{"formula": "L10 AuCu", "sg": "P4/mmm", "xc": "GGA-PBEsol", "in-plane ρ_0 × λ (⊥ c) [10⁻¹⁶ Ω m²]": 8.038, "ρλ product along [001] [10⁻¹⁶ Ω m²]": 8.713}
{"formula": "rock-salt NaI", "xc": "GGA-PBEsol", "atomic volume [Å³/atom]": 33, "measured": "volume = 33.90 Å³/atom (diffraction)"}
{"formula": "rock-salt CaTe", "sg": "Fm-3m", "case": "under biaxial strain of +2% in the (001) plane", "xc": "GW (G0W0 from PBE)", "calculated energy band gap [eV]": 2.9, "measured": "unstrained CaTe (Fm-3m): optical gap = 4.1 eV"}
{"formula": "Ru2Mg", "sg": "Fd-3m", "xc": "LDA", "calculated energy band gap [eV]": 0.0}
{"formula": "MgO", "case": "sheared by +3% between the [001] and [110] axes", "xc": "GGA-PBEsol", "m_e* [m_e]": 0.34}
{"formula": "AlB2-type TiB2", "sg": "P6/mmm", "xc": "GGA-PBEsol", "atomic volume [Å³/atom]": 8, "measured": "volume = 8.55 Å³/atom (diffraction)"}
{"formula": "half-Heusler PtHfGe", "xc": "AM05", "calculated energy band gap [eV]": 1.2}
{"formula": "2H-SiC", "sg": "P63mc", "case": "-0.5% biaxial strain in the (10-10) plane", "xc": "GGA-PBEsol", "unit-cell edge length c [Å]": 5.023, "D_calc [g/cc]": 3.247, "average distance from each atom to its closest neighbor [Å]": 1.878, "min. Si–1NN distance [Å]": 1.878, "first-shell Si bond distance (max.) [Å]": 1.889, "lattice strain perpendicular to the (10-10) planes [%]": 0.165, "measured": "unstrained SiC (2H wurtzite, P63mc): density = 3.2 g/cm³ (single crystal, X-ray density, X-ray diffraction); unstrained SiC (2H, P63mc): a = 3.076, c = 5.058 Å"}
{"formula": "In2BAs3", "sg": "I-4m2", "xc": "GGA-PBEsol", "remark": "doubtful", "DOS near E_F (about ±0.2 eV) [states/eV per atom]": 0.067}
{"formula": "AlCo2Nb", "sg": "P4/mmm", "xc": "GGA-PBEsol", "remark": "without LO-TO splitting", "highest phonon wavenumber at q = 0 (without LO–TO splitting) [cm^-1]": 350}
{"formula": "ZnCaO2", "sg": "I4_1/amd", "xc": "LDA", "m_e* [m_e]": 0.34}
{"formula": "cubic ZnNaF3", "xc": "PET-OMAD-S (machine-learned potential)", "G_H [GPa]": 31.25, "Young's modulus (Voigt–Reuss–Hill average) [GPa]": 83.14, "elastic tensor component C11 [GPa]": 145.7, "elastic tensor component C12 [GPa]": 49.55, "elastic tensor component C44 [GPa]": 23.27, "VRH Poisson's ratio": 0.330}
{"formula": "Zn2MgO3", "sg": "I-4m2", "case": "under biaxial strain of +1% in the (100) plane", "xc": "PET-MAD-S 1.6 (machine-learned potential)", "direction-averaged lattice contribution to the thermal conductivity at 300 K [W/(m K)]": 35.41, "300 K lattice thermal conductivity (LTC) transverse to the c axis [W/(m K)]": 39.52, "average lattice thermal conductivity of the isotopically pure crystal at 300 K [W/(m K)]": 38.25}
{"formula": "rock-salt BaSe", "sg": "Fm-3m", "case": "under uniaxial strain of -2% in the [111] direction", "xc": "PBE0", "calculated minimum direct band gap [eV]": 3.747, "measured": "unstrained BaSe (NaCl structure, Fm-3m): smallest direct gap = 3.66 eV (2 K, at X)"}
{"formula": "Li3As", "sg": "P63/mmc", "xc": "PET-OMAD-S (machine-learned potential)", "remark": "without LO-TO splitting", "highest phonon wavenumber at q = 0 (without LO–TO splitting) [cm^-1]": 458}
{"formula": "Al3PAs2", "sg": "P3m1", "case": "under biaxial strain of -2% in the (10-10) plane", "xc": "LDA", "m_e* [m_e]": 0.32}
{"formula": "chalcopyrite SnZnAs2", "xc": "GGA-PBEsol", "K_0 [GPa]": 61}
{"formula": "wurtzite SiGe", "case": "under biaxial strain of -1.6% in the (0001) plane", "xc": "GGA-PBE", "m_e* [m_e]": 0.26}
{"formula": "Ir", "case": "sheared by +3.6% between the [001] and [110] axes", "xc": "r²SCAN", "calculated energy band gap [eV]": 0.0, "measured": "unstrained Ir (Fm-3m): band gap = 0 eV (a metal, no gap)"}
{"formula": "Sn2Ni", "sg": "P-3m1", "xc": "GGA-PBEsol", "Debye temperature from elastic wave velocities [K]": 221.2}
{"formula": "TaVC2", "sg": "P-6m2", "xc": "r²SCAN", "DOS near E_F (about ±0.2 eV) [states/eV per atom]": 0.554, "mean Fermi velocity ⟨v_F⟩ [10⁵ m/s]": 4.589, "unscreened plasma energy averaged over polarisation directions [eV]": 5.442, "Drude ħω_p (ab-plane component) [eV]": 4.645, "intraband plasma frequency ω_p (E ∥ c) [eV]": 6.760, "mean ρ_0 × λ over crystal directions [10⁻¹⁶ Ω m²]": 8.629}
{"formula": "zinc-blende AlP", "sg": "F-43m", "case": "at 6 GPa", "xc": "GFN1-xTB (tight binding)", "atomic volume [Å³/atom]": 20}
{"formula": "B2 AlPt", "sg": "Pm-3m", "xc": "MACE-MPA-0 (machine-learned potential)", "atomic volume [Å³/atom]": 15}
{"formula": "Na", "sg": "Im-3m", "case": "at 2 GPa", "xc": "WC", "atomic volume [Å³/atom]": 31, "measured": "Na (Im-3m) at ambient pressure: volume = 39.49 Å³/atom (293 K, diffraction)"}